Simulation summary

Within rigid-ion Morse (force field), Ba3O9Sn2Zr (space group P4/mmm) is found to have a mean atomic volume of 14.3 A^3/atom. Within PET-OMat-S (machine-learned potential), Ba3Fe2O6 (space group I4/mmm) is found to have a mean atomic volume of 16.3 A^3/atom. Within optB88-vdW, In2NP (space group P-6m2) is found to have a mean atomic volume of 25.7 A^3/atom. Cd2S2SeZn (space group Imm2) was studied in Stillinger-Weber (force field), where its mean atomic volume equals 24.1 A^3/atom. Within PBEsol, InO6Sr2Ta (space group C2/m) (+2% equibiaxial strain in (100)) is found to have a mean atomic volume of 13.7 A^3/atom. When unstrained InO6Sr2Ta (C2/m) is measured, the volume is 13.61 Å³/atom (diffraction). C3Pt2Si3Sn2 (space group P3m1) (+2.4% equibiaxial strain in (11-20)) was studied in rVV10, where its mean atomic volume equals 15.9 A^3/atom. Within r²SCAN, CaHfNbO6Sr (space group F-43m) is found to have a mean atomic volume of 13.3 A^3/atom. BaHf2O6Pb (space group Amm2) was studied in PBEsol, where its mean atomic volume equals 14.2 A^3/atom. MoS8TaV2 (space group P-6m2) was studied in PBE+D3(BJ), where its mean atomic volume equals 17.4 A^3/atom. Within RPBE, ordered InAs0.5Sb0.5 (space group P-4m2) is found to have a mean atomic volume of 34.4 A^3/atom. NbSbTe4 (space group P-6m2) was studied in LDA, where its mean atomic volume equals 26.9 A^3/atom. 2H-WTe2 (space group P63/mmc) was studied in rev-vdW-DF2, where its mean atomic volume equals 25.5 A^3/atom. S2SnZn (space group R3m) (+2.4% equibiaxial strain in (0001)) was studied in rev-vdW-DF2, where its mean atomic volume equals 25.5 A^3/atom. ordered Hf0.25Zr0.75O2 (space group Amm2) was studied in PBE, where its mean atomic volume equals 11.5 A^3/atom. ZnTe (space group P63mc) (started as P63mc (form 2)) was studied in SevenNet-l3i5 (machine-learned potential), where its mean atomic volume equals 29.6 A^3/atom. As measured, ZnTe (F-43m) has a volume of 28.22 Å³/atom (diffraction). Within PBE, TiCo4Al8 (space group I4/mmm) is found to have a mean atomic volume of 13.7 A^3/atom.